Simulation summary

When rhombohedral Ba2BiTaO6 (-2% isotropic strain within the (0001) plane) is calculated with PET-MAD-S 1.6 (machine-learned potential), the energy relative to the unstrained cell is 9.127 meV/atom and the mean in-plane stress, positive in tension is -4.564 GPa.

When dimagnesium silicate [P-3m1, no. 164] (+1.5% isotropic strain within the (10-10) plane) is calculated with PET-OMat-S+D3(BJ) (machine-learned potential), the energy relative to the unstrained cell is 3.885 meV/atom and the mean in-plane stress, positive in tension is 3.908 GPa.

When CdBeSSe [Pmm2, no. 25] is calculated with LDA, the theoretical band gap is 1.37 eV.

When HfTa2Nb2C5 [R-3m, no. 166] is calculated with WC, the density of states within about 0.2 eV of the Fermi level is 0.272 states/eV per atom.

We ran HSE on a sheet of Ge2SbAlS5 (biaxial strain ε_∥ = -0.8%) (remark: doubtful) and found that its electron affinity is 4.10 eV.

When Nb6BiSb [Pm-3, no. 200] (-1.5% isotropic strain within the (001) plane) is calculated with LDA (remark: doubtful), the density of states within about 0.2 eV of the Fermi level is 0.438 states/eV per atom.

When RbLiTa2O6 [R32, no. 155] is calculated with GGA-PBEsol, the lattice constant a is 5.570 Å, the lattice constant c is 13.82 Å, the density is 7.385 g/cm³ and the mean distance to the nearest neighbour is 2.106 Å.

When RuCoSi4 [R-3m, no. 166] is calculated with MS2 (remark: doubtful: it includes the strain energy of another functional's geometry), the formation energy is -0.19 eV/atom.

We ran PBE+D3 on AgInSTe [I212121, no. 24] (uniaxial strain ∥ [010]: -0.75%) and found that its energy relative to the unstrained cell is 0.124 meV/atom and its uniaxial stress, positive in tension is -0.184 GPa.

We ran LDA on wurtzite zinc monosulfide (uniaxial strain ∥ [11-20]: +0.8%) and found that its energy relative to the unstrained cell is 0.345 meV/atom and its uniaxial stress, positive in tension is 0.701 GPa.

When Co6Cu [P-3m1, no. 164] is calculated with GGA-PBE, the density of states within about 0.4 eV of the Fermi level is 0.890 states/eV per atom, the spin polarisation near the Fermi level is -50.02 % and the largest spin moment on one atom is 1.653 μB.

When a sheet of BiSbSe3 (uniaxial strain ε_xx = +2%, x ∥ shortest lattice vector) is calculated with GGA-PBE, the electron affinity is 5.17 eV.

When ordered Ga0.5Al0.5N [P3m1, no. 156] (-1% isotropic strain within the (0001) plane) is calculated with GGA-PBE, the hole mass (harmonic mean over directions) is 0.694 m_e, the energy relative to the unstrained cell is 3.137 meV/atom and the mean in-plane stress, positive in tension is -4.426 GPa.

When cubic gallium mononitride ((001) in-plane biaxial strain of +2.4%, no out-of-plane cell relaxation) is calculated with GGA-PBEsol, the static dielectric constant is 11.4. Experiment gives unstrained GaN (zincblende, F-43m) a static permittivity of 9.3.

We ran HSE06+D3(BJ) on Ag2MgHgAs2S6 [P1, no. 1] (+1.5% strain along [100], no Poisson relaxation) and found that its theoretical smallest direct gap is 2.537 eV.

We ran GGA-PBEsol on NbCo2 [P63/mmc, no. 194] and found that its net magnetic moment is 0.27 μB/atom.

We ran r2SCAN+rVV10 on ZnBi2SnO6 [Cm, no. 8] and found that its mean electron effective mass is 0.57 m_e.

When magnesium silicon nitride [Ima2, no. 46] is calculated with GGA-PBE, the volume is 12.0 Å³/atom.

We ran GGA-PBEsol on Co3NiSi4 [R3, no. 146] (+1.5% isotropic strain within the (0001) plane) and found that its lattice constant a is 6.309 Å, its lattice constant c is 7.565 Å, its density is 6.645 g/cm³, its mean distance to the nearest neighbour is 2.320 Å, its shortest distance from Si to its first shell of neighbours is 2.320 Å and its longest distance from Si to its first shell of neighbours is 2.774 Å.

When a sheet of ZrPtSe3Te (biaxial strain ε_∥ = +2%) is calculated with GGA-PBEsol (remark: doubtful), the density of states within about 0.2 eV of the Fermi level is 0.213 states/eV per atom.

When ZrPtS4 [C2/m, no. 12] (uniaxial strain ∥ [001]: +1.6%) is calculated with PET-OMAD-S+D3(BJ) (machine-learned potential), the volume is 18.7 Å³/atom.

When AlN [P-6m2] is calculated with GGA-PBEsol, the volume is 8.9 Å³/atom. In experiments on AlN (P63mc), the volume is 10.43 Å³/atom (diffraction).

When elemental tantalum [Pm-3n, no. 223] is calculated with revPBE, the volume is 18.9 Å³/atom. When Ta (P-421m) is measured, the volume is 18.41 Å³/atom (diffraction).

When cubic lanthanum aluminium oxide [Pm-3m, no. 221] (+2.4% isotropic strain within the (001) plane) is calculated with GGA-PBEsol, the volume is 11.1 Å³/atom. As measured, unstrained LaAlO3 (Pm-3m) has a volume of 11.11 Å³/atom (diffraction).

We ran rev-vdW-DF2 on HfSnO4 [P21/m, no. 11] (at the lattice parameters of HfTiO4) and found that its mean electron effective mass is 0.48 m_e.

When TiMoCu2 [P4mm] is calculated with SevenNet-0 (machine-learned potential) (remark: doubtful: it relaxed to a cell whose proportions differ from the given one's by over 8%), the formation energy is -0.11 eV/atom.

We ran GGA-PBEsol on cobalt monoaluminide [R-3m, no. 166] ((0001) in-plane biaxial strain of +2%, no out-of-plane cell relaxation) and found that its mean distance to the nearest neighbour is 2.484 Å, its shortest distance from Al to its first shell of neighbours is 2.484 Å and its longest distance from Al to its first shell of neighbours is 2.736 Å.

We ran GGA-PBE on gamma-MoC [P-6m2] and found that its volume is 10.4 Å³/atom.

When trigonal Se [P3221] (-1% biaxial strain in the (0001) plane) is calculated with PBE+D3(BJ), the strain normal to the (0001) plane is 0.556 %.

We ran GFN1-xTB (tight binding) on brookite titanium(IV) oxide and found that its theoretical smallest direct gap is 2.122 eV. In experiments on it, the band gap is 3.2 eV (brookite).

We ran mBJ on BaSrHf2O6 [Amm2, no. 38] (-1% isotropic strain within the (001) plane) (remark: doubtful) and found that its hole mass (harmonic mean over directions) is 1.436 m_e.

When CaSe2 [I4/mmm] (+3% uniaxial strain along [001], other dimensions held) is calculated with rVV10, the lowest optical phonon at the zone centre (negative if imaginary) is 30.24 cm⁻¹.